First-principles data

[HSE06 hybrid DFT] BiMnCsCl6 (P312): volume = 35.7 Å3/atom
[HSE06 hybrid DFT] KBa3Nb4O12 (P4/mmm), neutral Nb vacancy, 40-atom cell: density of states N(E) averaged over approximately EF ± 0.4 eV = 0.092 states/eV per atom
[HSE12s+SOC] ScTeSe4 (C2/m): density of states N(E) averaged over approximately EF ± 0.2 eV = 0.381 states/eV per atom
[r2SCAN meta-GGA] Ge3Sb2SeTe5 (P1), substitutional Bi on the Ge site (site 2 of 3), 1 of 9 replaced: density of states N(E) averaged over approximately EF ± 0.4 eV = 0.343 states/eV per atom
[DFT-LDA] (100) AlIn4As2Sb3 surface (Imm2), t_film = 8.9 Å: electron affinity (EA) = 4.03 eV
[rev-vdW-DF2] (110) Ga2AuRhSr surface (P4/nmm), t_film = 6.5 Å: work function φ = 3.76 eV
[DFT (PBEsol)] Ag2Cu2TeO6, (010) film, about 9 Å thick (on the ordered crystal's own axes), with Zn for the outermost Cu: electron affinity (EA) = 4.36 eV
[MACE-MPA-0 (machine-learned potential)] CoZrMg (Cmcm) (remark: doubtful: it relaxed to a cell whose proportions differ from the given one's by over 8%): E_form = -0.20 eV/atom
[DFT-LDA] KAu3Sn3 (Pmmn), (010) surface, 11.5 Å film: calculated band gap = 0.00 eV
[MACE-MPA-0 (machine-learned potential)] CuCo5Ti6 (Immm), substitutional Zn on the Co site (site 2 of 3), 1 of 10 replaced: energy of substitution = 0.64 eV
[HSE06 hybrid DFT] CoRh4 (I4/m) (remark: doubtful: it includes the strain energy of another functional's geometry): E_form = -0.10 eV/atom
[PBEsol+DMFT] Pd2Ca2AsP (Cm): largest screened d-shell local moment in the paramagnetic phase = 0.027 μ_B, maximum short-time (τ = 0) d-shell moment = 0.674 μ_B, quasiparticle mass enhancement = 1.014
[HSE06 hybrid DFT] CaPtGa2 (Cmcm), (001) surface, 6.9 Å film: work function φ = 3.86 eV
[HISS] Ga2GeTe (I-42d): calculated band gap = 1.28 eV
[TM] B5N2P2As (I-4m2), substitutional Al on the B site (next to 2 N), 1 of 25 replaced (remark: doubtful: it includes the strain energy of another functional's geometry): energy of substitution = -0.16 eV
[MACE-MPA-0+D3(BJ) (machine-learned potential)] cubic antiperovskite Ca3GeO: volume = 21.1 Å3/atom; vs observed: volume = 21.14 Å³/atom (diffraction)